Simulation summary

Formula; Symmetry; Case; Functional; Remark; Result; experiment
YIn2N3; P-3m1; -; DFT (PBE); doubtful; hole mass (harmonic mean over directions) 0.644 m_e; -
TaPtSe4; C2/m; -; PET-OMat-S (machine-learned potential); doubtful: it includes the strain energy of another functional's geometry; formation energy -0.46 eV per atom; -
Si; C2/m; +3.6% strain along [100], no Poisson relaxation; DFT (PBEsol); without LO-TO splitting; highest zone-center phonon frequency 516 cm⁻¹; unstrained Si (diamond, Fd-3m): highest zone-centre phonon 520.2 cm⁻¹ (single crystal, 298 K, Raman scattering)
Ga2AlSb3; I-4m2; on the lattice of Ga2AlBi3; DFT (PBEsol); -; calculated band gap 0.00 eV; -
rock-salt TaC; Fm-3m; +3% uniaxial strain along [001]; DFT (r2SCAN); -; "density of states within about 0.2 eV of the Fermi level 0.311 states/eV per atom; mean Fermi velocity 9.713 10⁵ m/s; uniaxial stress, positive in tension 18.84 GPa"; -
alpha-NaBH4; F-43m; -; DFT (PBEsol); -; "density 1.164 g/cm³; mean distance to the nearest neighbour 1.440 Å; lattice constant a 5.998 Å; shortest distance from Na to another atom 2.500 Å"; "a = 6.148 Å (cubic F-43m, above 190 K); NaBH4 (phase not stated): density 1.07 g/cm³ (298 K, cubic crystals)"
MoZnSr2O6; Fm-3m; -; DFT (PBEsol); -; volume 12.3 Å³ per atom; MoZnSr2O6 (I4/m): volume 12.46 Å³/atom (diffraction)
BiInAg; Imm2; -2% strain applied along the [010] axis; DFT (PBE); -; "density of states within about 0.2 eV of the Fermi level 0.441 states/eV per atom; mean Fermi velocity 9.206 10⁵ m/s"; -
GaAl2BAs4; P-42m; biaxial ε_∥ = -1.2%, (001) plane; DFT (PBEsol); -; strain normal to the (001) plane 1.018 %; -
ordered Na2S0.5Se0.5; P4/mmm; biaxial ε_∥ = +2%, (001) plane; DFT (PBEsol); -; "lattice constant a 4.778 Å; lattice constant c 6.557 Å; density 2.252 g/cm³; mean distance to the nearest neighbour 2.881 Å; shortest distance from Na to its first shell of neighbours 2.872 Å; longest distance from Na to its first shell of neighbours 3.379 Å"; -
InAlO3; R3c; -; PET-OMAD-S (machine-learned potential); -; volume 10.2 Å³ per atom; -
MoTe2; -; isolated sheet, uniaxially strained in-plane by +1.5%, normal to a shortest lattice vector; DFT-LDA; -; "density of states within about 0.2 eV of the Fermi level 0.235 states/eV per atom; energy relative to the unstrained cell 2.469 meV/atom; uniaxial stress, positive in tension 1.255 N/m"; -
CoMn2Nb3Si3; Amm2; -; DFT (PBE); -; formation energy -0.59 eV per atom; -
hcp Y; P63/mmc; -; DFT (PBE); -; lowest optical phonon at the zone centre (negative if imaginary) 89.13 cm⁻¹; -
8H-SiC; -; -0.75% strain applied along the [11-20] axis; DFT (PBE); -; mean electron effective mass 0.38 electron masses; unstrained SiC (alpha, wurtzite, P63mc): electron mass 0.6 m_e (300 K)
Zn5MgO6; Cm; -; DFT (PBE); -; calculated band gap 1.06 eV; -
beta-PdH; -; -; AM05; -; "density of states within about 0.2 eV of the Fermi level 0.240 states/eV per atom; mean Fermi velocity 7.593 10⁵ m/s"; -
perovskite VSrO3; -; magnetic ordering: ferromagnetic; DFT (PBE); doubtful; net magnetic moment 0.07 μB per atom; -
InBiS3; -; isolated sheet; DFT (PBEsol); doubtful; ionization potential 6.20 eV; -
FeMgF4; Cmmm; -0.75% strain applied along the [001] axis; B3LYP; -; net magnetic moment 0.67 μB per atom; -
Ni3Ag3GaBi; Pmm2; -; PET-OMat-S (machine-learned potential); -; formation energy 0.12 eV per atom; -
Cu2AgNi; P2; -; SevenNet-0 (machine-learned potential); -; "shear modulus (Hill average) 32.25 GPa; Young's modulus (Hill average) 89.34 GPa; Poisson's ratio (Hill average) 0.385; longitudinal speed of sound in a polycrystal 4.318 km/s; transverse speed of sound in a polycrystal 1.866 km/s; elastic Debye temperature 265.8 K"; -
ordered Sc0.875Ga0.125N; P2/m; -; PET-OMat-S (machine-learned potential); -; formation energy -1.71 eV per atom; -
ZnBaGeSb2; P-6m2; -; PET-MAD-S 1.6 (machine-learned potential); -; formation energy -0.38 eV per atom; -
Sn3ZrSe8; P-3m1; biaxial ε_∥ = -0.75%, (0001) plane; rVV10; -; calculated smallest direct gap 0.691 eV; -
MnCr2Sr3O9; P6_3/mmc; -; PBE+U; -; largest spin moment on one atom 2.950 μB; -
CuLi3; Pm-3m; -; DFT (PBE); -; "density of states within about 0.2 eV of the Fermi level 0.372 states/eV per atom; shear modulus (Hill average) 12.15 GPa; Young's modulus (Hill average) 31.69 GPa; elastic constant C11 34.54 GPa; elastic constant C12 23.18 GPa; elastic constant C44 20.10 GPa"; -
MnNaCsF6; F-43m; -; DFT (r2SCAN); -; largest spin moment on one atom 2.777 μB; -
InCsOS; Pmm2; at p = 4.5 GPa; DFT (PBE); -; "longest distance from Cs to its first shell of neighbours 2.764 Å; change in volume -9.261 %"; -
ordered Sn0.25Ge0.25Si0.5Se2; Pmmm; -; PBE+D3; -; formation energy -0.01 eV per atom; -
TiMoTa2Si4; Pmm2; -; optB88-vdW; -; density of states within about 0.2 eV of the Fermi level 0.444 states/eV per atom; -
wurtzite CdTe; -; biaxial ε_∥ = +0.5%, (0001) plane; PBE0@PBE; -; calculated band gap 2.20 eV; CdTe (hexagonal, P63mc): optical gap 1.41 eV (SILAR-grown polycrystalline film, 272 nm thick, grain size about 22 nm)